| Formula | Symmetry | System | experiment | Method | Remark | Result |
|---|---|---|---|---|---|---|
| Ti2Se3Te | P-6m2 | on the lattice of Mo2Se3Te | - | rev-vdW-DF2 | - | density of states within about 0.4 eV of the Fermi level 0.641 states/eV per atom |
| cubic Ir₆Y₂B | Fm3̄m, #225 | biaxial ε∥ = -1%, (001) plane | - | PBEsol | - | density of states within about 0.2 eV of the Fermi level 0.447 states/eV per atom; energy relative to the unstrained cell 4.055 meV/atom; mean in-plane stress, positive in tension -4.425 GPa |
| tetragonal AlCu₂Au | P4/mmm, #123 | - | - | TM | doubtful: it includes the strain energy of another functional's geometry | formation energy -0.20 eV/atom |
| rhombohedral AlCu₄Pt₂ | R3m, #160 | - | - | PET-OMat-S (machine-learned potential) | - | bulk modulus 156 GPa |
| hexagonal Ga₂Ni₄YLa | P6̄m2, #187 | biaxial ε∥ = +2.4%, (0001) plane | - | TPSS | - | density of states within about 0.2 eV of the Fermi level 0.641 states/eV per atom |
| TaNb2N3 | R32 | - | - | PBEsol | - | volume 10.6 Å³/atom |
| Ga2BN3 | Imm2 | at 7.5 GPa | - | r²SCAN | without LO-TO splitting | highest zone-center phonon frequency 937 cm-1 |
| tetragonal CoPtFe₃Mn₃ | P4mm, #99 | (001) biaxial strain, ε∥ = +1.5%, ε⊥ = 0 | - | BEEF-vdW | doubtful | density of states within about 0.2 eV of the Fermi level 1.240 states/eV per atom; spin polarisation near the Fermi level -15.01 %; largest spin moment on one atom 2.354 μB |
| tetragonal CoLiRbSe₂ | I4̄m2, #119 | - | - | PBEsol+DMFT | not the ground state | largest lasting moment of a d shell in the paramagnet 2.041 μB; largest instantaneous moment of a d shell 2.192 μB |
| monoclinic NbBiCa₂O₆ | C2/m, #12 | - | - | PBEsol | - | hole mass (harmonic mean over directions) 0.527 m_e |
| monoclinic ordered InSbSe₁.₅Te₁.₅ | P2/m, #10 | using the Bi₂Sb₂Se₃Te₃ cell parameters | - | rVV10 | - | density of states within about 0.2 eV of the Fermi level 0.331 states/eV per atom |
| orthorhombic Al₃Ru₄Mo | Cmmm, #65 | - | - | r²SCAN | - | lattice constant a 6.015 Å; lattice constant b 12.06 Å; lattice constant c 6.024 Å; density 8.831 g/cm³; mean distance to the nearest neighbour 2.592 Å |
| cubic AgSbAs | P2₁3, #198 | at 1 gigapascals | - | TPSS | - | density of states within about 0.4 eV of the Fermi level 0.460 states/eV per atom |
| monoclinic In₃Au₃S₃Te₂Se | Cm, #8 | - | - | PET-OMAD-S (machine-learned potential) | - | volume 27.7 Å³/atom |
| orthorhombic WHf₃ | Immm, #71 | - | - | PET-OMat-S (machine-learned potential) | - | formation energy 0.10 eV/atom |
| monoclinic WTeO₆ | P2/m, #10 | - | - | PET-OMat-S (machine-learned potential) | - | energy relative to the Cmmm order 6.748 meV/atom |
| cubic AuCoRu₆ | Pm3̄, #200 | - | - | LAK | doubtful | net magnetic moment 1.45 μB/atom |
| tetragonal MnLi₂SiSe₄ | I4̄2m, #121 | - | - | r²SCAN | - | hole mass (harmonic mean over directions) 1.407 m_e; largest spin moment on one atom 4.406 μB |
| Cd5S2Se3 | I4/mmm | -3.6% uniaxial strain along [001], other dimensions held | - | M11-L | - | theoretical band gap 1.03 eV |
| tetragonal Pt₃Fe₂Mn₅ | P4/mmm, #123 | - | - | HSE06 | doubtful: it includes the strain energy of another functional's geometry | formation energy -0.09 eV/atom |
| infinite-layer nickelate NiGdO₂ | - | at 12 gigapascals | - | LDA | - | density of states within about 0.2 eV of the Fermi level 0.358 states/eV per atom; mean Fermi velocity 4.342 10⁵ m/s; spin polarisation near the Fermi level -14.32 %; largest spin moment on one atom 6.806 μB |
| cubic CrRb₃Se₄ | I4̄3m, #217 | - | - | SevenNet-l3i5 (machine-learned potential) | - | lowest optical phonon at the zone centre (negative if imaginary) 37.71 cm⁻¹ |
| monoclinic GeSbTe₃ | P2₁/m, #11 | applied [010]–[100] shear of +0.75% | - | SCAN+rVV10 | doubtful | density of states within about 0.2 eV of the Fermi level 0.547 states/eV per atom |
| monoclinic PtHfTe₄ | P2/m, #10 | using the TiPtTe₄ cell parameters | - | r²SCAN+D3(BJ) | - | density of states within about 0.2 eV of the Fermi level 0.329 states/eV per atom |
| hexagonal BP | P6₃/mmc, #194 | biaxial ε∥ = -1.5%, (0001) plane | unstrained BP (zincblende, F-43m): electron mass 0.67 m_e (300 K) | rev-vdW-DF2 | - | mean electron effective mass 0.46 m_e |
| monoclinic C₄H₄Cl₂HgN₂O | P2₁/c, #14 | at 3 gigapascals | - | r²SCAN+rVV10 | - | mean electron effective mass 1.67 m_e |
| Rh7Ag | Fm-3m | - | - | r²SCAN | - | formation energy 0.15 eV/atom |
| Mo16AgAu | C2/m | +0.8% uniaxial strain along [100] | - | r²SCAN | - | longest distance from Ag to its first shell of neighbours 3.210 Å; mean transverse strain -0.300 % |
| wurtzite SiGe | P63mc | - | - | MACE-MPA-0 (machine-learned potential) | - | shear modulus (Hill average) 46.44 GPa; Young's modulus (Hill average) 116.0 GPa; elastic constant C11 139.3 GPa; elastic constant C12 52.51 GPa; elastic constant C13 35.45 GPa; elastic constant C33 170.1 GPa |
| C2H10N2O5 | P21212 | at 8 GPa | - | rVV10 | without LO-TO splitting | highest zone-center phonon frequency 3220 cm-1 |
| BiNiO3 | R3m | on the lattice of BiFeO3 | unstrained BiNiO3 (P-1): ordered moment 1.76 μB (for Ni, 5 K, neutron powder diffraction) | r²SCAN | - | density of states within about 0.2 eV of the Fermi level 0.210 states/eV per atom; spin polarisation near the Fermi level 64.53 %; largest spin moment on one atom 1.130 μB |
| trigonal Al₃CoNi₂ | P3m1, #156 | - | - | PBEsol | - | lowest optical phonon at the zone centre (negative if imaginary) 78.23 cm⁻¹ |